First-principles data

When orthorhombic TaWS4 [Pmma] (spin-restricted) is calculated with r2SCAN+rVV10, the volume is 19 Å3/atom. When monoclinic InC [C2/m] is calculated with DFT-r2SCAN, the volume is 17 Å3/atom. We ran r2SCAN+rVV10 on hexagonal Si3S4 [P6222] and found that its ΔHf is -0.5 eV per atom. When monoclinic LaCu2Au4 [C2/c] is calculated with DFT-r2SCAN, the ΔHf is -0.4 eV per atom. We ran DFT-HSE06 on hexagonal Y(OH)3 and found that its calculated energy gap is 5.6 eV. We ran DFT-r2SCAN on tetragonal Ir3V2O10 [P42/mnm] (remark: the magnetic order is undecided) and found that its maximum local moment m_max is 0.74 μB, its saturation magnetisation μ_0M_s is 0.00 T, its magnitude of the spin polarization at the Fermi level is 0.00 % and its E(lowest non-FM order) − E(FM) is 0.0 meV per magnetic atom. We ran G0W0 for the filled bands (from r2SCAN, with r2SCAN's spin-orbit coupling) on triclinic BaHg2(AsO4)2 [P-1] and found that its calculated fundamental band gap from G₀W₀ is 3.03 eV, its energy width of the topmost valence-band complex in one-shot GW is 6.91 eV, its calculated G0W0 band gap minus upper valence band width is -3.89 eV, its G0W0 binding energy of the outermost core band relative to the valence band maximum is 10.37 eV, its energy gap above the outermost core band is 1.83 eV and its calculated band gap minus the separation between the valence band top and the outermost core band (G0W0) is -7.34 eV. When triclinic AgTaSb2Te6 [P1] is calculated with r2SCAN+rVV10, the ΔHf is -0.1 eV per atom. We ran DFT-r2SCAN on monoclinic SrCaSi2F12 [P2] and found that its volume is 12 Å3/atom. We ran r2SCAN+rVV10 on triclinic BaBiSnF7 [P-1] and found that its net spin moment is 0.0 μB/atom. We ran DFT-r2SCAN on tetragonal Co6Ni4Pd3Cu11 [P4mm] and found that its K0 is 188 GPa. We ran DFT-r2SCAN on monoclinic NaGaH4 [P21/c] and found that its ΔHf is 0.0 eV per atom. When trigonal YCu5S4 [P-31m] is calculated with r2SCAN+rVV10, the volume is 17 Å3/atom. When trigonal Ir2Zn3Sn5 [P-3] is calculated with DFT-r2SCAN, the ΔHf is -0.2 eV per atom. We ran DFT-r2SCAN on tetragonal VNi6Al [P4/mmm] and found that its G-modulus is 116 GPa and its E-modulus is 297 GPa. When trigonal BiGaO3 [P31] is calculated with DFT-HSE06, the calculated direct gap Eg^dir is 4.53 eV. When the (0001) surface of hexagonal Ni3Ga2As [P-6m2] (spin-restricted) is calculated with DFT-r2SCAN, the work function φ is 4.8 eV. We ran DFT-r2SCAN on tetragonal GaTaO4 [I41/a] and found that its G-modulus is 90.3 GPa and its E-modulus is 242 GPa. When Bi2CrSbS6 [P21/c] is calculated with r2SCAN+rVV10, the volume is 23 Å3/atom. When tetragonal Sc2Ta2N [P4/nmm] is calculated with DFT-r2SCAN, the net spin moment is 0.0 μB/atom. We ran DFT-r2SCAN on orthorhombic TiSiH [Cmcm] and found that its net spin moment is 0.0 μB/atom. Measurements on NaMnO2 (C2/m) find a volume of 10.70 Å³/atom (diffraction). When monoclinic NaMnO2 [P21/c] is calculated with r2SCAN+U, the volume is 11 Å3/atom. We ran DFT-r2SCAN on hexagonal MnPd5 [P6/mmm] and found that its maximum local moment m_max is 4.58 μB, its saturation magnetisation μ_0M_s is 0.63 T, its magnitude of the spin polarization at the Fermi level is 1 % and its E(lowest non-FM order) − E(FM) is 5 meV per magnetic atom. When orthorhombic Cr3NiB6 [Amm2] is calculated with DFT-r2SCAN (remark: the magnetic order is undecided), the net spin moment is 0.0 μB/atom.